Simulation summary

Compound; Space group; Case; Method; Remark; Magnetic moment [μB/atom]; experimental value
CrNb2CN2; Immm; biaxially strained by +3% in the (010) plane; r2SCAN+rVV10; -; 0.0; -
VSn2I6; C2/m; -; LC-ωPBE; -; 0.3; -
Sr2TiRuO6; I4/m; P = 20 GPa; DFT-HSE06; -; 0.2; -
MgMnNi4Au2N2; I4/mmm; -; r2SCAN+rVV10; not the ground state; 0.4; -
CoPt8; I4/mmm; -; mBEEF; -; 0.4; -
FeRhCoSi; F-43m; +2% [001] uniaxial strain; SCAN+rVV10; -; 1.4; -
HfMnAu4; C2/m; -; DFT (LDA); -; 0.7; -
L10 PtMn; -; under biaxial strain of +2.25% in the (110) plane, other dimensions fixed; WC; -; 0.0; -
Pb2CoZnO2Se2; P3m1; -; DFT-PBEsol; not the ground state; 0.3; -
Fe2AlB2; Cmmm; -; DFT-PBEsol; doubtful: it relaxed to a cell whose proportions differ from the given one's by over 8%; 0.5; saturation moment per atom = 0.5 μB (orthorhombic AlFe2B2 type, powder, SQUID magnetometry)
AuMnO2; C2/m; on the lattice of AgMnO2; DFT-PBEsol; -; 1.0; -
DyRh2PtB; P4/mmm; -; PBEsol+U; -; 1.0; -